Calculations on TiS (P-6m2) (sheared by +2.25% between the [1-100] and [0001] axes) with HSE06 yield an average DOS within approximately ±0.2 eV of the Fermi level of 0.102 states/eV per atom, an E(ε) − E(0) of 3.627 meV per atom and a σ_shear of 3.564 GPa.
Calculations on LuTi2InC (P4/mmm) with WC yield an average DOS within approximately ±0.2 eV of the Fermi level of 0.752 states/eV per atom.
Calculations on V2TiMoS8 (Pmm2) with PBEsol+DMFT yield a maximum PM-phase persistent d-shell moment of 0.659 Bohr magnetons, a max. instantaneous d moment of 1.832 Bohr magnetons and a quasiparticle mass enhancement 1/Z of 1.486.
Calculations on SrCa2O3 (P-3m1) with r2SCAN yield a volume of 15 Å3/atom.
With r2SCAN, we obtain for AgMn2TlTe4 (I-42m) a directionally averaged hole effective mass (harmonic mean) of 0.417 m_0 and a maximum local spin moment of 4.436 Bohr magnetons.
Calculations on Ba2SH2 (P-3m1) (P = 3 GPa) with r2SCAN+D3(BJ) yield a calculated energy band gap of 2.4 eV.
With r2SCAN, we obtain for Ni5Pd (R32) a ΔHf of 0.1 eV/atom.
Calculations on TiPdNiAu (I-4m2) with HSE06 yield a volume of 14 Å3/atom.
Calculations on LiCo2Si (Fm-3m) with r2SCAN yield a density of 6.418 g/cm^3, an average nearest-neighbor distance ⟨dNN⟩ of 2.342 Å, a cell length a of 5.409 Å and a mean Li-site bond distance (CN = 8) of 2.342 Å.
Calculations on YSc3C2S2 (P3m1) with r2SCAN yield a volume of 16 Å3/atom.
Calculations on InGaAl2N4 (R3m) with r2SCAN yield a volume of 12 Å3/atom.
With PBEsol, we obtain for CdGaAlSe3Te (P1) (with the lattice vectors of CdInAlSe3Te) a static relative permittivity of 11.
Calculations on Zr2HfGa5 (I4mm) with r2SCAN yield a volume of 18 Å3/atom.
With optB86b-vdW, we obtain for CaPdN (P42/mmc) a volume of 16 Å3/atom.
Calculations on BaSrCaRuO6 (I-4) with LDA (remark: doubtful: it includes the strain energy of another functional's geometry) yield an energy relative to the composition-weighted average of Ba2CaRuO6 and Sr2CaRuO6 in their I4/m forms of 8.980 meV per atom.
With PBEsol, we obtain for Ga2Al4P5As (P3m1) a softest optical mode frequency at q = 0 (negative if unstable) of 49.82 cm^-1, an orientationally averaged electronic relative permittivity εr,∞ of 9.299, a long-wavelength index of refraction (isotropic average) of 3.049 and a birefringence Δn (ne − no) of -0.008.
With r2SCAN+SOC, we obtain for SnBi4S7 (P-3m1) (+1.2% uniaxial strain along [11-20]) a calculated energy band gap of 0.2 eV.
With r2SCAN, we obtain for Mg3CdO4 (Imm2) a ΔHf of -2.5 eV/atom.
With DD-PBE0, we obtain for B4As3P (P-43m) a calculated energy band gap of 1.7 eV.
With PBEsol, we obtain for alpha-V2O5 a volume of 13 Å3/atom. Experimentally, it has a volume of 12.91 Å³/atom (diffraction).
With LDA, we obtain for CaF2 (Fm-3m) a ΔHf of -4.2 eV/atom. Measurements on it find a formation enthalpy of -1219.6 kJ/mol, or -4.2134 eV/atom.
With r2SCAN, we obtain for Cu2HgPbTe4 (I-42m) (remark: without LO-TO splitting) a highest-frequency Γ mode without LO–TO splitting of 162 cm^-1.
With PET-OMAD-S (machine-learned potential), we obtain for ScInS2 (P63/mmc) a ΔHf of -1.4 eV/atom.
With SCAN, we obtain for ZnTlAlSe3Te (P1) a calculated energy band gap of 0.8 eV.